Compound & Symmetry & Case & Method & Remark & Result & experimental value \\
\hline
Al3InAsSb3 & R3m & - & GGA-PBEsol & - & mass per unit volume 4.577 g cm⁻³; mean NN distance 2.590 Å; a 8.667 Å; cell length c 10.64 Å; mean Al–neighbor distance (4 nearest neighbors) 2.628 Å; mean In–neighbor distance (4 nearest neighbors) 2.748 Å & - \\
TiSiC$_{2}$(11$\bar{2}$0) surface & P6$_{3}$mc & 4.8 Å thin film & GGA-PBE & doubtful: it includes the strain energy of another functional's geometry & surface energy σ 2.02 J/m2 & - \\
VTaSe$_{4}$(100) surface & Cmmm & 8.7 Å thin film & GGA-PBEsol & doubtful: it includes the strain energy of another functional's geometry & surface energy σ 0.42 J/m2 & - \\
MoP$_{2}$(100) surface & C2/m & 14.9 Å thin film & GGA-PBE & - & DOS within ~0.2 eV of E$_{F}$ 0.354 states/eV per atom & - \\
face-centered cubic Au & - & Ga$_{Au}$, 3.7% Ga substitution & PBE+D3(BJ) & doubtful: the k-mesh, or the interpolation on it, may be too coarse & DOS within ~0.4 eV of E$_{F}$ 0.301 states/eV per atom & - \\
MoN & P63/mmc & Cr substituting for Mo (site 1 of 2), 1 in 16 & GGA-PBEsol & doubtful: it includes the strain energy of another functional's geometry & energy of substitution 0.01 eV & - \\
Ni$_{3}$PSn$_{2}$Cl & R3m & V$_{Sn}^{0}$ (7-fold site), pure-element reservoirs, 28-atom supercell & GGA-PBEsol & doubtful: it includes the strain energy of another functional's geometry & defect formation energy 2.09 eV & - \\
TiMoS2Se2 & P-6m2 & N substituting for S, 1 in 8 & MACE-MPA-0 (machine-learned potential) & doubtful: it includes the strain energy of another functional's geometry & energy of substitution 0.93 eV & - \\
TaNb2P3 & Cc & - & GGA-PBEsol & - & lowest ω$_{opt}$(Γ) (< 0 if imaginary) 129.9 1/cm & - \\
body-centered tetragonal ZnO(100) surface & - & 11.2 Å thin film & PET-OMAD-S (machine-learned potential) & - & surface energy σ 0.66 J/m2 & - \\
ordered Ge$_{1.5}$Si$_{1.5}$N$_{4}$ & Imm2 & Bi$_{Ge}$ (4-fold site), 1-in-6 replacement & r²SCAN & doubtful & net spin magnetization integrated over the cell 0.248 μ_B; largest atomic spin magnetic moment 0.051 μ_B & - \\
MoSeTe & Pmn2$_{1}$ & 2D sheet, 2 ML & PBE+D3(BJ) & - & mean NN distance 2.605 Å; distance between the outermost atomic planes 10.38 Å; average layer-to-layer distance 6.465 Å & - \\
ordered TiGe$_{0.5}$Si$_{1.5}$(100) surface & C2 & 4.2 Å thin film & GGA-PBE & - & work function φ 4.09 eV & - \\
1T-SnSe2 & P-3m1 & sheet, 4 layers & PBE+D3(BJ) & - & calculated E$_{g}$^dir 0.884 eV & bulk SnSe2 (P-3m1): smallest direct gap 1.62 eV (optical measurement) \\
V$_{2}$TaMoSi$_{4}$ & Pmm2 & Zr$_{V}$ (next to 6 Si, 4 Ta and 2 V), 25% Zr substitution & RPBE & - & DOS within ~0.4 eV of E$_{F}$ 0.575 states/eV per atom & - \\
Mg$_{4}$PdZn & C2/m & - & GGA-PBEsol & - & DOS within ~0.2 eV of E$_{F}$ 0.272 states/eV per atom & - \\
Hf$_{2}$TiN$_{3}$(110) surface & I4/mmm & 6.7 Å thin film & GGA-PBE & - & work function φ 2.32 eV & - \\
ScTaFeCo & P4mm & - & GGA-PBE & - & a 3.076 Å; cell length c 6.304 Å & - \\
InNa$_{3}$O$_{2}$ & Pmmm & Cd$_{In}$, 1-in-4 replacement & GGA-PBE & - & energy of substitution 0.13 eV & - \\
epsilon-Ti$_{2}$N & - & V$_{N}^{0}$, 24 atoms per supercell & GGA-PBE & - & average nearest-neighbor outward relaxation at the defect site 0.028 Å; largest displacement magnitude among host-lattice atoms 0.062 Å & - \\
ordered Ta$_{0.5}$Nb$_{0.5}$C & P$\bar{6}$m2 & - & GGA-PBE & - & DOS within ~0.4 eV of E$_{F}$ 0.381 states/eV per atom & - \\
ordered Mg$_{0.25}$Cd$_{0.5}$Hg$_{0.25}$Se & Cm & - & GGA-PBEsol & - & E$_{f}$ -0.63 eV per atom & - \\
MgAu & - & (110) slab, ≈9 Å thick, Mg → Cd substitution at the outermost Mg sites & GGA-PBEsol & - & mean NN distance 2.774 Å; distance between the outermost atomic planes 7.043 Å; nearest-neighbour distance from a substitution site to the rest of the slab 2.824 Å & - \\
SnPtSSe$_{3}$ & Pm & 2D sheet, 1 layer thick & PET-OMat-S+D3(BJ) (machine-learned potential) & - & cleaving energy 0.49 J/m2 & - \\
NiSi(010) surface & Pmmn & 11.4 Å thin film & GGA-PBEsol & - & DOS within ~0.2 eV of E$_{F}$ 0.344 states/eV per atom & - \\
Al & Fm$\bar{3}$m & H$_{i}^{0}$, 27 atoms per supercell & PBE+D3(BJ) & doubtful & DOS within ~0.4 eV of E$_{F}$ 0.413 states/eV per atom & - \\
TaMoS$_{2}$Te$_{2}$ & P$\bar{6}$m2 & Sc$_{Mo}$, 1-in-4 replacement & PET-MAD-S 1.6 (machine-learned potential) & doubtful: it includes the strain energy of another functional's geometry & energy of substitution -1.63 eV & - \\
LiLa$_{4}$CuO$_{8}$ & Cmmm & F$_{i}^{0}$, pure-element reservoirs, 28-atom supercell & optB88-vdW & doubtful: it includes the strain energy of another functional's geometry & defect formation energy -1.24 eV & - \\
BAl$_{2}$P$_{2}$As(100) surface & Imm2 & 7.3 Å thin film & PBE0@PBE & - & EA 3.97 eV & - \\
As$_{2}$Se$_{3}$ & R$\bar{3}$m & - & PBE+D3(BJ) & - & a 3.773 Å; cell length c 27.15 Å; mass per unit volume 5.755 g cm⁻³; mean NN distance 2.659 Å; average layer-to-layer distance 9.050 Å & As2Se3 (amorphous): density 4.62 g/cm³ (bulk glass) \\
PtPdGeSi & Pmc2$_{1}$ & - & MACE-MPA-0 (machine-learned potential) & - & lowest ω$_{opt}$(Γ) (< 0 if imaginary) 51.68 1/cm & - \\
Ni2GeSi & P21/m & (010) surface, 3.4 Å film & GGA-PBE & - & surface energy σ 1.37 J/m2 & - \\